Computed values

Experimentally, unstrained Ti3Ir (Pm-3n) has a volume of 15.71 Å³/atom (diffraction). When A15 Ti3Ir (under uniaxial strain of +1% in the [001] direction) is calculated with PBEsol, the volume is 15.2 Å³ per atom.

When TiNbCo5Pt in Pmm2, orthorhombic is calculated with HSE06, the volume is 11.9 Å³ per atom.

As measured, LuTaO4 (P2/c) has a volume of 11.92 Å³/atom (diffraction). We ran PET-MAD-S 1.6+D3(BJ) (machine-learned potential) on LuTaO4 in Cmc2_1, orthorhombic and found that its volume is 12.7 Å³ per atom.

We ran PBEsol on MgHg2Zn2S5 in C2221 and found that its volume is 22.3 Å³ per atom.

When MoPd3Rh5 in Imm2, orthorhombic is calculated with SevenNet-l3i5 (machine-learned potential), the volume is 14.8 Å³ per atom.

We ran r2SCAN on MgZnSn2As4 in Fmm2, orthorhombic and found that its volume is 26.4 Å³ per atom.

We ran HSE06 on Rb3TcO4 in I-42m, tetragonal and found that its volume is 21.7 Å³ per atom.

When Sc2CrNi9 in P4/mmm, tetragonal (under uniaxial strain of +0.5% in the [001] direction) is calculated with BEEF-vdW, the volume is 12.4 Å³ per atom.